Calculations on PdCrO2 (R-3m) (+1.2% shear strain between [0001] and [1-100]) with DFT-PBE (remark: not the ground state) yield a mean Fermi speed of 2.986 10⁵ m/s, a largest local spin magnetic moment μ_spin of 2.753 μ_B, an E(ε) − E(0) of 0.227 meV per atom and a shear stress of 0.527 GPa. In experiments on unstrained PdCrO2 (delafossite, R-3m), the ordered moment is 2.2 μB (single crystal, for Cr, 2 K, single-crystal neutron diffraction).
Calculations on GaBeCo2 (Fm-3m) (with the lattice vectors of Co2MnGa) with DFT (LDA) yield a mean Fermi speed of 3.567 10⁵ m/s and a largest local spin magnetic moment μ_spin of 0.000 μ_B.
Calculations on FeNi3 (Fm-3m) with DFT-PBE yield a mean Fermi speed of 2.457 10⁵ m/s and a largest local spin magnetic moment μ_spin of 2.850 μ_B. Experiment gives FeNi3 (Pm-3m) an ordered moment of 3 μB (for Fe, ordered alloy, approximate value, neutron scattering).
With DFT-r2SCAN, we obtain for Au3Ag (Pm-3m) (with the lattice vectors of CuAu3) a mean Fermi speed of 10.78 10⁵ m/s.
Calculations on GaInNSb (R3m) with DFT-r2SCAN (remark: doubtful) yield a mean Fermi speed of 5.297 10⁵ m/s.
Calculations on 4H-Au (-0.75% uniaxial deformation along [0001]) with DFT-PBEsol yield a mean Fermi speed of 12.89 10⁵ m/s, an E(ε) − E(0) of 0.323 meV per atom and a uniaxial stress (+ tensile, − compressive) of -0.479 GPa.
With PBE+D3(BJ), we obtain for BiI (Pm-3m) a mean Fermi speed of 8.056 10⁵ m/s and an energy difference ΔE with respect to the C2/m phase of 471.3 meV per atom.
Calculations on Bi2GaTl (P4/mmm) with DFT (LDA) (remark: doubtful) yield a mean Fermi speed of 6.607 10⁵ m/s.
With DFT-PBEsol, we obtain for InS (P63mc) a mean Fermi speed of 4.315 10⁵ m/s and an energy difference ΔE with respect to the I4/mcm phase of 145.5 meV per atom.
With DFT-PBE, we obtain for SnMn2W (Fm-3m) ((001) plane strained biaxially by +3.6%, remaining dimensions unchanged) a mean Fermi speed of 2.507 10⁵ m/s, an E(ε) − E(0) of 54.16 meV per atom and a mean in-plane normal stress in the tension-positive convention of 15.82 GPa.
With DFT-PBEsol, we obtain for NiFe (R-3m) a mean Fermi speed of 3.675 10⁵ m/s, a DOS spin polarization near EF of -51.87 % and a largest local spin magnetic moment μ_spin of 2.483 μ_B. Experimentally, Fe0.5Ni0.5 (alloy, Fm-3m) has an ordered moment of 2.54 μB (single crystal, for Fe, 300 K, disordered, neutron scattering).
With DFT-PBE, we obtain for 4H-Cu (P63/mmc) (remark: doubtful) a mean Fermi speed of 10.20 10⁵ m/s.